First-principles data

Compound	Space group	Case	measured	Method	Remark	Result
Lu2O3 (0001)	P-3m1	5.6 Å thin film	bulk Lu2O3 (Ia-3): band gap 5.5 eV (optical edge)	PBE+D3	-	calculated lowest direct band-gap energy E_dir 3.688 eV
Sb4S3SeTe2	Pm	-	-	PBE+D3(BJ)	-	average spacing between adjacent layers 9.454 Å
ScBi2AlO6	R3	-	-	HSE06	-	calculated largest E_g near the Fermi energy 4.127 eV; calculated energy of the lowest unoccupied state relative to the highest occupied state 4.127 eV
NbMoAs2	P21/m	(010) surface, 6.9 Å film	-	PBE	-	⟨d_NN⟩ 2.499 Å; slab thickness between the outermost nuclei 5.380 Å; separation of the closest pair of atoms 2.439 Å
RhPtCo3Al10	Pm	neutral Al vacancy (site 6 of 10), 30-atom cell, from the pure elements	-	PBE	doubtful: it includes the strain energy of another functional's geometry	E_f 1.78 eV
LiPd	-	(11-20)-oriented film, about 10 Å thick, with zinc in place of the outermost lithium	-	PBEsol	-	⟨d_NN⟩ 2.581 Å; height difference Δz between the highest and lowest atoms 8.236 Å; shortest interatomic distance between a substituted site and the remainder of the film 2.579 Å
CoIr2Si6	Immm	-	-	PBEsol	-	electronic DOS in a window of about ±0.4 eV centered on the Fermi energy 0.369 states/eV per atom
CrVP2 (010)	Imm2	4.7 Å thin film	-	WC	doubtful	vacuum work function 4.74 eV
TaW3 (110)	Fm-3m	9.0 Å thin film	-	PBEsol	doubtful: it includes the strain energy of another functional's geometry	E_surf 3.40 J/m^2
BiPTa2O4S4	Cm	freestanding sheet, 1L	-	PBE+D3(BJ)	-	calculated bandgap energy 2.33 eV
hcp Co	P63/mmc	(0001) surface, 14.1 Å film	-	WC	-	net magnetization 1.62 μB per atom
CaCdI4	P2/m	-	-	PET-MAD-S 1.6+D3(BJ) (machine-learned potential)	-	ΔH_f -1.54 eV/atom
Co3S4	I41/amd	-	-	WC	-	electronic DOS in a window of about ±0.4 eV centered on the Fermi energy 0.613 states/eV per atom
NaSbSeTe	R3m	-	-	PBEsol	-	isotropic shear modulus μ (Hill approximation) 19.53 GPa; aggregate Young's modulus Y (VRH) 49.37 GPa; elastic stiffness coefficient c11 71.49 GPa; elastic stiffness coefficient c12 21.58 GPa; elastic stiffness coefficient c13 22.00 GPa
MgHgZnTe3	P3m1	Mg(Zn)×, 24-atom supercell, elemental reference states	-	r²SCAN+rVV10+SOC	doubtful: it includes the strain energy of another functional's geometry	E_f -1.04 eV
CsCdBr3	P63/mmc	(10-10) surface, 6.6 Å film	-	HSE06@PBE	-	E_vac − E_CBM 2.18 eV
stishovite (SiO2)	P42/mnm	(001) facet, 9.4 Å thin film	SiO2 (amorphous): electron affinity 0.9 eV (298 K)	PBEsol	-	E_vac − E_CBM 4.24 eV
In2GaAlAs4	Cm	(010) surface, 8.3 Å film	-	HSE06@PBE	-	E_vac − E_CBM 3.70 eV
CoNiSi2 (100)	Pmn21	7.9 Å thin film	-	PBE	-	vacuum work function 4.62 eV
MgSn3O4	Amm2	-	-	MACE-MPA-0+D3(BJ) (machine-learned potential)	without LO-TO splitting	highest-frequency Γ mode without LO–TO splitting 538 1/cm
NbWS2Se2	P-6m2	Br(S), substituted fraction x = 1/8	-	PBE+D3(BJ)	-	electronic DOS in a window of about ±0.4 eV centered on the Fermi energy 0.450 states/eV per atom
2H-WSe2	-	As(Se), (0001)-oriented, in-plane biaxial strain of +4.5%, 1 of 16 sites doped	undoped WSe2 (P63/mmc): band gap 1.23 eV	HSE06	-	calculated largest E_g near the Fermi energy 0.257 eV; calculated energy of the lowest unoccupied state relative to the highest occupied state 0.000 eV
InAlPAs	Pm	(010) surface, 6.1 Å film	-	PBEsol	-	E_vac − E_CBM 4.91 eV
FeI2	-	freestanding sheet, in-plane strain ε_xx = ε_yy = +0.5%	-	WC	not the ground state	electronic DOS in a window of about ±0.4 eV centered on the Fermi energy 0.982 states/eV per atom; spin polarisation near the Fermi level -91.66 %; largest local magnetic moment (spin contribution) 3.454 μB